First-principles data

formula	space group	system	measured	functional	volume [Å³/atom]
GdVO4	I41/amd	-	volume = 13.63 Å³/atom (diffraction)	hybrid DFT (HSE06)	13.7
ScPt5S	P4/mmm	-	-	hybrid DFT (HSE06)	15.7
GaTaHfC	P-3m1	+0.5% isotropic strain within the (11-20) plane	-	r²SCAN+SOC	15.2
Al<sub>2</sub>PbS<sub>4</sub>	I422	-	-	hybrid DFT (HSE06)	23.3
BiMgBaF	P4/nmm	-1% isotropic strain within the (001) plane	-	DFT (r2SCAN)	26.7
PbHf<sub>3</sub>C	Cmcm	-	-	DFT-PBEsol	18.4
Zn<sub>4</sub>Hg<sub>2</sub>S<sub>5</sub>Se	R3m	-	-	DFT (r2SCAN)	22.1
ordered Ge<sub>0.5</sub>Si<sub>0.5</sub>	Iba2	-	-	SG4	19.0
Pt<sub>3</sub>Ti	I4/mmm	-	Pt3Ti (P-3m1): volume = 14.61 Å³/atom (diffraction)	DFT (LDA)	14.5
Al<sub>2</sub>TeSe<sub>4</sub>	I4/m	-	-	PET-OMat-S (machine-learned potential)	28.6
CuLuSe2	P3m1	-	-	PET-MAD-S 1.6 (machine-learned potential)	25.9
K2AcSbSe4	P2/m	-	-	DFT-PBEsol	31.1
BeS2	Pa-3	-	-	r²SCAN+D3(BJ)-ATM	14.0
Fe<sub>4</sub>PdCr	F-43m	-	-	DFT (r2SCAN)	13.4
GaAgO<sub>2</sub>	C2/m	-	GaAgO2 (Pna21): volume = 13.59 Å³/atom (293 K, diffraction)	DFT (r2SCAN)	12.0
ordered LiBa<sub>0.5</sub>Ca<sub>0.5</sub>Sb	P-3m1	-	-	DFT (LDA)	25.9
AlIr<sub>2</sub>HfSr	I-4m2	-	-	DFT-PBEsol	20.4
GaW<sub>3</sub>	Pm-3n	-	-	TM	15.3
ZrNi2Si2	I4/mmm	-	volume = 13.61 Å³/atom (diffraction)	PET-OMat-S (machine-learned potential)	13.8
Al<sub>2</sub>Ru<sub>3</sub>Ti	Cmmm	-	-	r²SCAN+SOC	13.7
Re	Pm-3n	-	Re (P63/mmc): volume = 14.71 Å³/atom (diffraction)	AM05	14.7
tetragonal SiS2	I-42d	-	volume = 21.34 Å³/atom (diffraction)	TM	21.3
Cu<sub>3</sub>O	P-31m	-	-	hybrid DFT (HSE06)	11.0
Al<sub>4</sub>CO<sub>4</sub>	Cmc2<sub>1</sub>	uniaxial strain ε = +1.5% along [001]	unstrained Al4CO4 (Cmc21): volume = 12.46 Å³/atom (diffraction)	DFT-PBEsol	12.6
Ni<sub>3</sub>PtGe<sub>2</sub>	P4mm	-	-	hybrid DFT (HSE06)	12.8
ilmenite SnMgO<sub>3</sub>	-	-	-	rigid-ion Morse (force field)	11.5
GaCdSbSe	R3m	-	-	DFT-PBEsol	28.3
ordered Sn<sub>0.4</sub>Si<sub>0.6</sub>	Imm2	-	-	DFT-PBEsol	25.3
TiMoSe2Te2	P-6m2	-	-	r²SCAN+rVV10	23.9
Cd4SSe2Te	I-4	-	-	Stillinger-Weber (force field)	28.4
AuTa<sub>4</sub>	I4/m	-	-	SOGGA11	18.3
InWTi<sub>2</sub>	P4/mmm	uniaxial strain ε = +2% along [110]	-	TM	17.3